CsRbSnClI₅ (space group Imm2, No. 44) | LDA (remark: doubtful: the gap is so narrow that the bands may be crossed or inverted) | calculated band gap 0.1 eV
Ba₃SrNb₂O₉ (space group P-3m1, No. 164), (0001) biaxial strain, ε = +1.5% | LDA | conduction-band effective mass 0.71 m0
BaYAgCuO₅ (space group P4mm, No. 99), (001) biaxial strain, ε = -1% | PBE | volume per atom 14 A^3/atom
Sc₂TaNbO₈ (space group Immm, No. 71), at the lattice parameters of Lu₂TaNbO₈ | r²SCAN+rVV10 | calculated band gap 2.5 eV
YNb (space group Cm, No. 8), under uniaxial strain of -1% in the [100] direction | PBE | volume per atom 25 A^3/atom
In₂GaAsSb₂ (space group Pm, No. 6) | PET-MAD-S 1.6 (machine-learned potential) | volume per atom 31 A^3/atom
RbGeBrI2 (space group Cm), +1.2% uniaxial strain along [001] | PBEsol | calculated band gap 0.7 eV
In2PbP2 (space group Cmcm) | PBEsol | volume per atom 24 A^3/atom
InN (space group P-6m2) | GFN1-xTB (tight binding) | relative energy vs. the wurtzite polymorph 385.5 meV per atom
Mg₂STe (space group P4/mmm, No. 123), external pressure of 4 GPa | r²SCAN | volume per atom 21 A^3/atom
ZnSiN₂ (zinc silicon nitride) (space group P-6m2, No. 187), external pressure of 6 GPa | PBEsol | mean density of states in a window of roughly ±0.2 eV centred on EF 0.356 states/eV per atom | mean Fermi velocity ⟨vF⟩ 3.937 10⁵ m/s
AlBP₂ (space group P-3m1, No. 164) | optB88-vdW | mean density of states in a window of roughly ±0.2 eV centred on EF 0.298 states/eV per atom
La₄Co₂InGe₄ (space group C2/m, No. 12) | PBE | a-axis length 16.23 Å | lattice parameter b 4.393 Å | cell length c 7.397 Å | lattice angle β of the conventional cell 107.3 deg
inverse perovskite Sr₃SnO | HSEsol | calculated lowest direct band-gap energy E_dir 0.174 eV
Nb₂CSi (space group Pmmn, No. 59), external pressure of 8 GPa | r²SCAN | longest C bond length in the first coordination shell 2.372 Å | change in cell volume -3.856 %
CsCl-type TiAu | PBEsol | mean density of states in a window of roughly ±0.2 eV centred on EF 1.420 states/eV per atom | mean Fermi velocity ⟨vF⟩ 2.726 10⁵ m/s | spin polarization around the Fermi energy 24.55 % | maximum spin magnetic moment on a single atom 0.513 μB [experimental value: TiAu (Pmma): ordered moment = 0.15 μB (for Ti, at 2 K, by neutron diffraction, on a polycrystal)]